r2SCAN gives O substituting for C in Ta2Mo2CN (P-3m1) (1 in 4) a lattice constant a of 3.079 Å, a lattice constant c of 9.501 Å, a mean distance from the doped site to its 6 nearest neighbours of 2.228 Å and a change in volume per atom of -0.460 %.
r2SCAN predicts that the point defect Mn_{Zn} (site 1 of 2) in CdHg2Zn2Se5 (Cm) (1 in 6) has a lattice constant a of 7.305 Å, a lattice constant b of 4.217 Å, a lattice constant c of 17.54 Å, a mean distance from the doped site to its 4 nearest neighbours of 2.572 Å and a change in volume per atom of 0.675 %.
r2SCAN predicts that Ag5Pb2O6 (P-31m) has a lattice constant a of 5.945 Å and a lattice constant c of 6.468 Å. When Ag5Pb2O6 (P-31m) is measured, a = 5.932, c = 6.41 Å (hexagonal layered, Kagome silver layers, powder, diffraction).
HSE06 predicts that In2Ga3Sb5 (I-4m2) has a lattice constant a of 4.456 Å, a lattice constant c of 31.56 Å, a density of 5.553 g/cm³, a mean distance to the nearest neighbour of 2.717 Å and a shortest distance between two atoms of 2.680 Å.
r2SCAN gives the point defect Ni_{Co} in CoAg2Al2 (R3m) (1 in 7) a lattice constant a of 2.830 Å, a lattice constant c of 32.80 Å, a mean distance from the doped site to its 12 nearest neighbours of 2.736 Å and a change in volume per atom of 0.126 %.
r2SCAN gives Ga substituting for Al (7-fold site) in YPd4Al3 (R-3m) (1 in 12) a lattice constant a of 4.282 Å, a lattice constant c of 25.20 Å, a mean distance from the doped site to its 7 nearest neighbours of 2.663 Å and a change in volume per atom of -0.002 %.
PBEsol predicts that fergusonite cerium orthoniobate has a lattice constant a of 7.034 Å, a lattice constant b of 11.19 Å, a lattice constant c of 5.111 Å, a density of 6.365 g/cm³, a mean distance to the nearest neighbour of 1.987 Å and a β of the conventional cell of 129.6 °. As measured, it has a = 7.261, b = 11.403, c = 5.162 Å (single crystal, 100 K, single-crystal X-ray diffraction, on the paper's own axes).
r2SCAN+D3(BJ) predicts that Hf2ZrSnSe8 (P2/m) has a lattice constant a of 6.576 Å, a lattice constant b of 3.772 Å and a lattice constant c of 12.43 Å.
PBEsol gives the point defect Si_{Ga} in Ti6Ga2C (Fm-3m) (1 in 8) a lattice constant a of 8.091 Å, a mean distance from the doped site to its 12 nearest neighbours of 2.798 Å and a change in volume per atom of -0.426 %.
r2SCAN predicts that the point defect Ga_{Al} (next to 12 Ti) in Ti8Al3 (C2/m) (1 in 9) has a lattice constant a of 9.377 Å, a lattice constant b of 3.908 Å, a lattice constant c of 10.22 Å, a mean distance from the doped site to its 12 nearest neighbours of 2.859 Å and a change in volume per atom of -0.288 %.
r2SCAN gives IrPdNi2Si2 (P4mm) a lattice constant a of 3.496 Å, a lattice constant c of 6.055 Å, a density of 10.60 g/cm³, a mean distance to the nearest neighbour of 2.325 Å and a mean distance from Ni to its 8 nearest neighbours of 2.388 Å.
r2SCAN gives the point defect Zn_{Al} (site 2 of 7) in InAl7As8 (R3m) (1 in 21) a lattice constant a of 4.042 Å, a lattice constant c of 79.61 Å, a mean distance from the doped site to its 4 nearest neighbours of 2.461 Å and a change in volume per atom of -0.215 %.
r2SCAN gives Pt substituting for Ir in IrCoCu2Al6 (P3m1) (1 in 4) a lattice constant a of 4.101 Å, a lattice constant c of 10.02 Å, a mean distance from the doped site to its 11 nearest neighbours of 2.638 Å and a change in volume per atom of 0.141 %.
PBEsol predicts that Ru4FeAl3 (P4/mmm) has a lattice constant a of 4.176 Å and a lattice constant c of 5.938 Å.
r2SCAN gives MgGa2SiN4 (I-42m) a lattice constant a of 4.538 Å, a lattice constant c of 8.505 Å, a density of 4.700 g/cm³, a mean distance to the nearest neighbour of 1.841 Å and a shortest distance between two atoms of 1.752 Å.
HSE06 predicts that the point defect As_{Te} in Ag2TeI4 (I4/m) (1 in 4) has a lattice constant a of 8.269 Å, a lattice constant c of 7.865 Å, a mean distance from the doped site to its 4 nearest neighbours of 2.859 Å and a change in volume per atom of -0.579 %.
r2SCAN gives In6NP5 (Pmm2) a lattice constant a of 4.067 Å, a lattice constant b of 12.29 Å and a lattice constant c of 5.711 Å.
r2SCAN predicts that the point defect Ba_{Sr} (5-fold site) in Sr3Sn2O7 (Cmcm) (1 in 12) has a lattice constant a of 20.59 Å, a lattice constant b of 5.807 Å, a lattice constant c of 5.740 Å, a mean distance from the doped site to its 5 nearest neighbours of 2.741 Å and a change in volume per atom of 0.719 %.
rVV10 predicts that Bi3Sb3S2Te7 (P1) has a lattice constant a of 4.349 Å, a lattice constant b of 10.47 Å and a lattice constant c of 11.47 Å.
PBEsol predicts that Ti5Tl3 (Cmmm) has a lattice constant a of 7.748 Å, a lattice constant b of 8.872 Å, a lattice constant c of 4.293 Å, a density of 9.593 g/cm³, a mean distance to the nearest neighbour of 2.867 Å and a mean distance from Ti to its 12 nearest neighbours of 2.968 Å.
r2SCAN predicts that Mg3MoO6 (R3) has a lattice constant a of 5.125 Å and a lattice constant c of 13.80 Å.
HSE06 gives MgTl2SiTe4 (I-42m) a lattice constant a of 8.585 Å, a lattice constant c of 7.022 Å, a density of 6.235 g/cm³, a mean distance to the nearest neighbour of 2.812 Å and a shortest distance between two atoms of 2.531 Å.
r2SCAN gives TiRh5As (P4/mmm) a lattice constant a of 3.900 Å and a lattice constant c of 6.733 Å.
r2SCAN gives Ti5MoCu2 (I4/mmm) a lattice constant a of 4.460 Å, a lattice constant c of 12.29 Å, a density of 6.280 g/cm³, a mean distance to the nearest neighbour of 2.691 Å and a shortest distance between two atoms of 2.682 Å.